When PbBi2O4Br2 (I4/mmm) is calculated with r²SCAN+rVV10, the volume is 18.1 A^3/atom. We ran r²SCAN+rVV10 on ScSrF5 (Immm) and found that its volume is 17.3 A^3/atom. We ran r²SCAN+rVV10 on Lu2PbSe4 (C2/m) and found that its volume is 28.5 A^3/atom. When TiTcO4 (P2/c) is calculated with r²SCAN+U, the volume is 10.6 A^3/atom. We ran r²SCAN on MnCuO3 (Pnma) and found that its volume is 10.0 A^3/atom. We ran r²SCAN on PaLiO3 (P63/mmc) and found that its volume is 11.9 A^3/atom. We ran r²SCAN+rVV10 on RbCuBr3Cl (C2) and found that its volume is 29.2 A^3/atom. When EuB2O2S2 (C2/c) is calculated with r²SCAN, the volume is 17.1 A^3/atom. When CdPbSe2 (Pnma) is calculated with r²SCAN+rVV10, the volume is 29.0 A^3/atom. We ran r²SCAN on La2Na2O2Br5 (C2/m) and found that its volume is 25.2 A^3/atom. Experiment gives CrO2 (P42/mnm) a volume of 9.50 Å³/atom (diffraction). When CrO2 (R-3m) is calculated with r²SCAN, the volume is 10.9 A^3/atom. We ran r²SCAN+rVV10 on AsTeO4F (P4/n) and found that its volume is 14.2 A^3/atom.